compound; symmetry; system; theory; remark; result; lab value
monoclinic silver orthovanadate (Ag3VO4); C2/c; -; PBEsol; without LO-TO splitting; highest Γ-point phonon frequency 808 cm^-1; highest zone-centre phonon 822 cm⁻¹ (powder, 295 K, Raman spectroscopy)
tetragonal TiZrBa2O6; P4/mmm; -; revPBE; doubtful: it includes the strain energy of another functional's geometry; ΔE_f -2.99 eV atom⁻¹; -
D03 SnNi3; -; -; PBEsol; -; atomic volume 12.5 A^3/atom; volume 13.37 Å³/atom (diffraction)
monoclinic HgCdCl4; C2/m; -; HSE06@PBE; -; calculated smallest valence-to-conduction band gap at the same k-point 3.848 eV; -
hexagonal Al2SeS; P-6m2; -; GW (G0W0 from PBEsol); -; calculated bandgap energy 2.15 eV; -
cubic AuNi7; Fm-3m; [110]–[001] shear strain: +4.5%; EAM (force field); -; "strain energy per atom 7.363 meV/atom; σ_shear 4.470 GPa"; -
MgZnSe2; P3m1; -; HSE06; -; calculated smallest valence-to-conduction band gap at the same k-point 2.620 eV; -
Mg3ZnO4; R-3m; +0.5% uniaxial strain along [0001]; SevenNet-0 (machine-learned potential); -; atomic volume 9.8 A^3/atom; -
hexagonal B2NP; P-6m2; at a pressure of 4 GPa; PBE+D3(BJ); -; hole effective mass (harmonic mean over directions) 0.088 m0; -
tetragonal Ga3Zr; I4/mmm; -; PBE; -; ΔE_f -0.48 eV atom⁻¹; -
Sc5InN6; Cmmm; +0.75% biaxial strain in the (100) plane; PET-OMAD-S (machine-learned potential); -; "strain energy per atom 1.621 meV/atom; average in-plane stress (σ_xx + σ_yy)/2 (tensile > 0) 3.013 GPa"; -
tetragonal copper gallium sulfide (CuGaS2); P4/mmm; uniaxial strain ε = +2% along [001]; CHGNet 0.3.0 (machine-learned potential); -; atomic volume 16.6 A^3/atom; unstrained CuGaS2 (I-42d): volume 18.72 Å³/atom (diffraction)